Calculated properties

HSE06 run on SrS3 [P-421m] finished: average volume per atom = 22.5 Å³/atom
r2SCAN run on CdZn4S3Te2 [R3m, No. 160], -1.5% (11-20) biaxial strain finished: average volume per atom = 23.8 Å³/atom
r2SCAN run on tristrontium aluminate [I4/mmm, No. 139] finished: average volume per atom = 12.9 Å³/atom
PET-MAD-S 1.6 (machine-learned potential) run on MgSiSb2 [Cm] finished: average volume per atom = 30.3 Å³/atom
r2SCAN+D3(BJ) run on In2O2ClBr [Pmm2] finished: average volume per atom = 20.4 Å³/atom
r2SCAN+rVV10 run on Nb6InSn [Pm-3, No. 200], -1% uniaxial deformation along [001] finished: average volume per atom = 18.5 Å³/atom
PET-OMat-S (machine-learned potential) run on YScO2 [R-3m, No. 166] finished: average volume per atom = 16.9 Å³/atom
HSE06 run on ZrV [P4/nmm, No. 129] finished: average volume per atom = 18.2 Å³/atom
PBEsol run on InAl2P2N [P3m1, No. 156] finished: average volume per atom = 18.6 Å³/atom
PET-OMat-S (machine-learned potential) run on In2Al2P3Sb [Amm2] finished: average volume per atom = 25.7 Å³/atom
PBEsol run on Na2CdSnSe2S2 [C2, No. 5] finished: average volume per atom = 27.9 Å³/atom
PET-OMAD-S (machine-learned potential) run on Mg3Hg3Se5Te [P3m1] finished: average volume per atom = 28.5 Å³/atom
rVV10 run on LiYCl4 [C2/m], +2% uniaxial strain along [010] finished: average volume per atom = 25.0 Å³/atom
MACE-MPA-0 (machine-learned potential) run on Al3Co4Si4 [I-43m] finished: average volume per atom = 14.0 Å³/atom
rev-vdW-DF2 run on h-BN [P63/mmc], +1.2% biaxial strain in the (0001) plane finished: average volume per atom = 9.2 Å³/atom; vs measured: unstrained BN (P63/mmc): volume = 9.04 Å³/atom (diffraction)
BLYP run on Sr2As [I4/mmm] finished: average volume per atom = 35.0 Å³/atom
GFN1-xTB (tight binding) run on In5GaN6 [P31m, No. 157] finished: average volume per atom = 16.5 Å³/atom
r2SCAN run on ordered Cd0.5Hg0.5S [Pmc2_1, No. 26] finished: average volume per atom = 25.7 Å³/atom
r2SCAN run on ZnHfN2 [R-3m] finished: average volume per atom = 13.7 Å³/atom
vdW-DF-cx run on NaHf2N3 [P-3m1, No. 164] finished: average volume per atom = 12.5 Å³/atom
PBEsol run on MgHgZnSe3 [P3m1, No. 156], -3% (11-20) biaxial strain finished: average volume per atom = 24.9 Å³/atom
optPBE-vdW run on VTiSn2C4 [P3m1] finished: average volume per atom = 14.6 Å³/atom
MS-B86bl run on Pt4Si3Ge [Pm] finished: average volume per atom = 15.2 Å³/atom
AM05 run on InGaNAs [Pmn2_1, No. 31] finished: average volume per atom = 18.7 Å³/atom
HSE06 run on KAcSnPbSe4 [I-4m2, No. 119] finished: average volume per atom = 30.7 Å³/atom
rSCAN run on AuCu3-type lanthanum tristannide finished: average volume per atom = 27.6 Å³/atom; vs measured: volume = 27.17 Å³/atom (diffraction)
MACE-MPA-0 (machine-learned potential) run on In2AlP2Sb [P3m1, No. 156] finished: average volume per atom = 27.2 Å³/atom
rev-vdW-DF2 run on Zn4TaNbN6 [Cm, No. 8] finished: average volume per atom = 12.8 Å³/atom
BEEF-vdW run on ordered ZrS1.5Te0.5 [P3m1, No. 156] finished: average volume per atom = 26.7 Å³/atom
vdW-DF3-opt2 run on AgBrCl [P2_1/m, No. 11] finished: average volume per atom = 25.6 Å³/atom
vdW-DF-cx run on Ti3ReNi2 [P4/mmm] finished: average volume per atom = 13.8 Å³/atom
PBEsol run on barium metaniobate [C2/m, No. 12], -1.6% uniaxial deformation along [001] finished: average volume per atom = 15.3 Å³/atom; vs measured: unstrained BaNb2O6 (P21/c): volume = 13.86 Å³/atom (diffraction)